OFR2 predicts that Y3Tl [Pm-3m] has a cell volume per atom of 27.8 A^3/atom.

DFT-r2SCAN gives Sr3In2SnGe [Imm2] a cell volume per atom of 32.5 A^3/atom.

DFT-r2SCAN predicts that ZrNbGaC [P-3m1] (P3m1 order with 0% unlike pairs) has a cell volume per atom of 15.7 A^3/atom.

DFT (LDA) gives LiCl [P63mc] a cell volume per atom of 18.9 A^3/atom. Experiment gives LiCl (Fm-3m) a volume of 17.00 Å³/atom (diffraction).

DFT-r2SCAN predicts that trigonal BaZrPd$_{2}$Sb$_{2}$ [P-3m1, trigonal] (biaxial ε$_{∥}$ = -1.5%, (0001) plane) has a cell volume per atom of 24.6 A^3/atom.

GFN1-xTB (tight binding) gives In8Bi2AsP3 [Pm] a cell volume per atom of 25.2 A^3/atom.

SG4 gives rhombohedral BaCaIr$_{3}$Rh [R-3m, rhombohedral] a cell volume per atom of 18.5 A^3/atom.

rev-vdW-DF2 predicts that ZrVI6 [P-31m] has a cell volume per atom of 36.7 A^3/atom.

MACE-MPA-0+D3(BJ) (machine-learned potential) gives rhombohedral ordered In$_{0.875}$Ga$_{0.125}$P$_{0.625}$Sb$_{0.375}$ [R3m, rhombohedral] (biaxial ε$_{∥}$ = -0.75%, (0001) plane) a cell volume per atom of 28.0 A^3/atom.

vdW-DF-cx gives KNaPo [P4/nmm] a cell volume per atom of 37.4 A^3/atom.

DFT-r2SCAN predicts that tetragonal ordered Sr$_{2.5}$Ca$_{0.5}$Cd$_{2}$ [P4/mmm, tetragonal] (biaxial ε$_{∥}$ = +1%, (001) plane) has a cell volume per atom of 36.5 A^3/atom.

WC gives rhombohedral KAg$_{2}$BiCl$_{6}$ [R-3, rhombohedral] a cell volume per atom of 30.2 A^3/atom.

EAM (force field) gives trigonal NiCo$_{4}$Pd [P3m1, trigonal] a cell volume per atom of 11.8 A^3/atom.

DFT-PBEsol gives BaAgCl6 [C2/m] a cell volume per atom of 25.1 A^3/atom.

optPBE-vdW gives Ti3V3C4 [P3m1] a cell volume per atom of 11.5 A^3/atom.

MACE-MPA-0 (machine-learned potential) gives orthorhombic disodium tellurate [Cmcm, orthorhombic] a cell volume per atom of 16.2 A^3/atom. When Na2TeO4 (Pbcn) is measured, the volume is 13.22 Å³/atom (diffraction).

MACE-MPA-0 (machine-learned potential) predicts that K3Na2AuO2Te [P-4m2] (-2% biaxial strain in the (001) plane) has a cell volume per atom of 26.7 A^3/atom.

r2SCAN-L predicts that BaNb5O8 [P4/m] has a cell volume per atom of 12.9 A^3/atom.

DFT-PBEsol gives orthorhombic Sc$_{5}$Sb [Cmmm, orthorhombic] (under 0.5 GPa) a cell volume per atom of 22.2 A^3/atom.

DFT-PBEsol gives orthorhombic Au$_{5}$Co [Cmmm, orthorhombic] (FM state) a cell volume per atom of 16.1 A^3/atom.

DFT-r2SCAN gives hexagonal NaLuTe$_{2}$ [P6$_{3}$/mmc, hexagonal] a cell volume per atom of 31.3 A^3/atom.

DFT-r2SCAN gives monoclinic Ba$_{4}$RhP [C2/m, monoclinic] (biaxial ε$_{∥}$ = -1.6%, (001) plane) a cell volume per atom of 47.2 A^3/atom.

MACE-MPA-0 (machine-learned potential) predicts that orthorhombic IrBiTe [Pmn2$_{1}$, orthorhombic] has a cell volume per atom of 25.2 A^3/atom.

DFT-HSE06 predicts that rhombohedral Ag$_{3}$NbS$_{3}$Se [R3m, rhombohedral] has a cell volume per atom of 29.1 A^3/atom.

PET-OMat-S (machine-learned potential) predicts that orthorhombic Ba$_{2}$Sc$_{2}$O$_{5}$ [Pbam, orthorhombic] (under 6 GPa) has a cell volume per atom of 15.3 A^3/atom.

PET-MAD-S 1.6+D3(BJ) (machine-learned potential) predicts that tetragonal Al$_{3}$B$_{2}$Sb$_{5}$ [I-4m2, tetragonal] has a cell volume per atom of 24.2 A^3/atom.

DFT-r2SCAN predicts that karelianite (vanadium(III) oxide) has a cell volume per atom of 10.1 A^3/atom. In the lab, it shows a volume of 9.86 Å³/atom (diffraction).

SCAN predicts that tetragonal WPd [P4/nmm, tetragonal] has a cell volume per atom of 15.2 A^3/atom.

PET-OMat-S (machine-learned potential) predicts that gamma′-tetracobalt nitride (under 16 GPa) has a cell volume per atom of 9.6 A^3/atom.

rMS-RPBEl gives tetragonal NpCr$_{2}$Ge$_{2}$ [I4/mmm, tetragonal] a cell volume per atom of 17.6 A^3/atom.

DFT-HSE06 gives Pd2CuSn4 [R-3m] (+2% biaxial strain in the (11-20) plane) a cell volume per atom of 21.2 A^3/atom.

DFT-HSE06 gives Ti [P6/mmm] (+1% uniaxial strain along [0001]) a cell volume per atom of 17.1 A^3/atom. In the lab, unstrained Ti (P63/mmc) shows a volume of 17.66 Å³/atom (diffraction).